DFT results

At the r²SCAN level, In3Al2P4Sb (R3m) (remark: doubtful: the gap is so narrow that the bands may be crossed or inverted) shows a calculated lowest direct bandgap of 0.072 eV.
According to HSE, IrPTe (P213) has a calculated lowest direct bandgap of 2.247 eV.
At the r²SCAN+SOC level, Ba2La4SO7 (R3m) (+3% biaxial strain in the (0001) plane) shows a calculated lowest direct bandgap of 3.875 eV.
According to AM05, GaAl2N3 (Immm) (-0.8% uniaxial strain along [010]) has a calculated lowest direct bandgap of 2.829 eV. As measured, GaAl2N3 (alloy, P63mc) has a band gap of 4.87 eV (film, optical transmittance and reflectance).
According to HSE, MgAl2Se4 (I-42m) has a calculated lowest direct bandgap of 3.150 eV.
At the HSE level, LiSn2I5 (C2) shows a calculated lowest direct bandgap of 2.001 eV and a mh* (harmonic average over directions) of 0.379 mₑ.
At the DD-r²SCANH+SOC level, Zn4S3Se (P-4m2) (at 16 GPa) shows a calculated lowest direct bandgap of 4.013 eV.
At the HISS level, CsRbY2O4 (P-6m2) shows a calculated lowest direct bandgap of 5.441 eV.